DFT results

At the r2SCAN level, LaAuAl3 in I4mm shows a V/N of 20.8 Å3/atom.
At the LDA level, As2 Hf1 Li5 N1 in P4/mmm shows an E_f of -0.88 eV per atom.
Experiment gives SiO2 (P3221) a bulk modulus of 36.4 GPa (quartz, isothermal, static compression). According to r2SCAN, quartz (silicon(IV) oxide) in P3221 has a bulk modulus K of 38 GPa.
According to PBE, S2 Se2 V1 Zr1 in P-3m1 (-1.5% biaxial strain in the (0001) plane) has a DOS within ~0.2 eV of E_F of 0.411 states/eV per atom, a spin polarization around the Fermi energy of 57.28 % and a largest atomic spin magnetic moment of 1.260 μB.
Experiment gives Fe (Im-3m) a volume of 11.78 Å³/atom (diffraction). According to r2SCAN, hcp Fe in P63/mmc (remark: doubtful) has a V/N of 9.9 Å3/atom.
At the r2SCAN+D4 level, copper(I) gallium oxide in I4mm (at 8 GPa) shows a DOS within ~0.2 eV of E_F of 0.316 states/eV per atom and an average electron speed at the Fermi level of 4.747 10⁵ m/s.
At the r2SCAN level, Ag1 Al2 Ni1 in R3m (-3% biaxial strain in the (0001) plane) shows a DOS within ~0.2 eV of E_F of 0.417 states/eV per atom and an average electron speed at the Fermi level of 5.688 10⁵ m/s.
At the r2SCAN level, a 2D sheet of Ge3 O9 Sb2 (+0.5% uniaxial strain in its plane, at right angles to a shortest lattice vector) shows an in-plane transverse strain of 0.121 %.
According to PBE, O5 Sb1 Ta1 in Amm2 (-2.4% uniaxial strain along [010]) has a calculated E_gap of 1.17 eV.
Experiment gives unstrained EuO (rock salt, Fm-3m) an ordered moment of 6.9 μB (for Eu). At the PBE level, rocksalt europous oxide (-0.5% uniaxial strain along [111]) shows an average electron speed at the Fermi level of 1.365 10⁵ m/s, a largest atomic spin magnetic moment of 6.571 μB, a strain energy of 0.253 meV/atom and a σ (uniaxial, tension positive) of -0.728 GPa.
At the SevenNet-0+D3(BJ) (machine-learned potential) level, ordered Cd0.5Hg0.5Te in P-4m2 (+2% biaxial strain in the (100) plane) (remark: without LO-TO splitting) shows a highest optical phonon frequency at Γ of 143 cm-1.
According to PBE, C3 Hf1 Nb1 Ta1 in P-3m1 (P-3m1 order with 33% unlike pairs) has a V/N of 11.6 Å3/atom.
At the PBEsol level, Ge1 Sn2 Te3 in P-3m1 (+2% biaxial strain in the (0001) plane) shows a relative change in the (0001) interplanar spacing of -2.397 %.
According to r2SCAN+D4, InGa3Al4N8 in Cm (+1% uniaxial strain along [001]) has a calculated min. direct gap of 2.517 eV.
At the r2SCAN level, yttrium monoaluminate in R32 (-1.2% uniaxial strain along [1-100]) (remark: doubtful) shows a harmonic average of the effective mass of holes over crystal directions of 1.681 m₀.
According to PBE, a sheet of SrBi2O4 (+1.5% biaxial strain in its plane) has an ionization energy of 4.73 eV.
According to PBE, Au1 Cl1 Te2 in Cmcm (+1% uniaxial strain along [100]) (remark: doubtful) has a DOS within ~0.2 eV of E_F of 0.107 states/eV per atom.
According to PBE, NbSn3Se8 in Cmmm (at 1 GPa) (remark: doubtful: the cells may differ in a second way, such as a distortion that only some of them made, so their differences needn't come from the stated change) has a DOS within ~0.4 eV of E_F of 0.565 states/eV per atom.
At the PBE+U level, Eu2 Pt2 Sn1 in P4/mbm shows a unit-cell parameter a of 7.478 Å and a c of 4.447 Å.
As measured, unstrained Ge (Fd-3m) has a volume of 22.64 Å³/atom (298 K, diffraction). According to GFN1-xTB (tight binding), 4H-germanium in P63/mmc (+2% biaxial strain in the (0001) plane) has a V/N of 25.0 Å3/atom.
According to rev-vdW-DF2, Mo1 N2 V1 in R-3m (remark: doubtful) has a DOS within ~0.2 eV of E_F of 0.839 states/eV per atom and an average electron speed at the Fermi level of 3.828 10⁵ m/s.
At the r2SCAN level, ordered Si0.5Ge0.25Sn0.25 in R3m (-1.5% uniaxial strain along [11-20]) shows a calculated E_gap of 0.00 eV.
According to PBEsol, Cl1 Na2 P1 Rb2 in R-3m (remark: doubtful: it includes the strain energy of another functional's geometry) has an E_f of -0.62 eV per atom.
At the PBEsol level, ordered Hf0.25Zr0.75C in P4/mmm (-1% biaxial strain in the (001) plane) shows a DOS within ~0.2 eV of E_F of 0.142 states/eV per atom, a strain energy of 4.693 meV/atom and an average in-plane normal stress (+ tensile, − compressive) of -6.049 GPa.